Benchmark for ZnAu2(CN)4 (C2/c)

### Volume
| source | value | notes |
|---|---|---|
| expt. | 18.57 Å³/atom | 293 K, diffraction |
| r²SCAN+rVV10 | 16.79 Å³/atom | calculated |